First-principles data

[PET-OMat-S (machine-learned potential)] GdN (space group Fm-3m), -1.5% biaxial strain in the (001) plane: average volume per atom = 15.2 Å³/atom [measured: unstrained GdN (Fm-3m): volume = 15.62 Å³/atom (diffraction)]
[GGA-PBE] PbPt6Sb (space group P4/mmm, #123), +1.5% uniaxial deformation along [110]: average volume per atom = 17.3 Å³/atom
[GGA-PBEsol] ordered Sn0.25Ge0.375Si0.375 (space group Cm, #8), -2.4% uniaxial deformation along [100]: average volume per atom = 24.0 Å³/atom
[GFN1-xTB (tight binding)] ordered Sn0.25Si0.25Ge0.5 (space group R3m, #160), under biaxial strain of +1% in the (10-10) plane: average volume per atom = 25.8 Å³/atom
[GGA-PBEsol] 4H-Ag, under biaxial strain of -1.2% in the (0001) plane: average volume per atom = 16.4 Å³/atom [measured: unstrained Ag (P63/mmc): volume = 18.04 Å³/atom (diffraction)]
[WC] CdAg2Sc (space group Fm-3m, #225): average volume per atom = 18.4 Å³/atom
[LDA] B2NP (space group P-6m2, #187): average volume per atom = 12.9 Å³/atom
[r2SCAN+rVV10] ordered W0.5Mo0.5STe (space group P-6m2, #187), under biaxial strain of -0.8% in the (0001) plane: average volume per atom = 21.3 Å³/atom